{"formula": "monoclinic Al₂SeS₂", "sg": "C2/c, #15", "xc": "DFT-HSE06", "ΔE_f [eV per atom]": -1.07}
{"formula": "CsRbSe", "sg": "I4/m", "xc": "r2SCAN+rVV10", "ΔE_f [eV per atom]": -1.20}
{"formula": "LaCu3Al4O12", "sg": "Im-3", "xc": "DFT-r2SCAN", "ΔE_f [eV per atom]": -2.37}
{"formula": "A15 Nb₃Sn", "xc": "DFT-r2SCAN", "ΔE_f [eV per atom]": -0.23, "measured": "NbSn0.3333 (alloy, Pm-3n): formation enthalpy = -21.59 kJ/mol, or -0.1678 eV/atom (298 K, Knudsen effusion mass spectrometry at high temperature)"}
{"formula": "monoclinic LiNiFeF₆", "sg": "Cm, #8", "xc": "DFT-PBE", "ΔE_f [eV per atom]": -2.18}
{"formula": "orthorhombic CsNiMnF₆", "sg": "Imma, #74", "xc": "DFT-r2SCAN", "ΔE_f [eV per atom]": -2.76}
{"formula": "tetragonal Na₃PS₄", "sg": "P-42₁c, #114", "xc": "DFT-r2SCAN", "ΔE_f [eV per atom]": -1.06}
{"formula": "cubic ordered Ba₀.₅Ca₀.₅", "sg": "Pm-3m, #221", "xc": "DFT-PBE", "ΔE_f [eV per atom]": 0.03}
{"formula": "Mn3Fe2O2F8", "sg": "P21", "xc": "r2SCAN+U", "ΔE_f [eV per atom]": -2.60}
{"formula": "monoclinic CsAlTe₂", "sg": "C2/c, #15", "xc": "HSEsol", "ΔE_f [eV per atom]": -0.97}
{"formula": "Cr3GeN", "sg": "P-421m", "xc": "DFT-PBE", "ΔE_f [eV per atom]": -0.25}
{"formula": "trigonal ordered Rb₁.₅Na₀.₅CrO₄", "sg": "P-3m1, #164", "case": "NM calculation", "xc": "DFT-r2SCAN", "ΔE_f [eV per atom]": -2.14}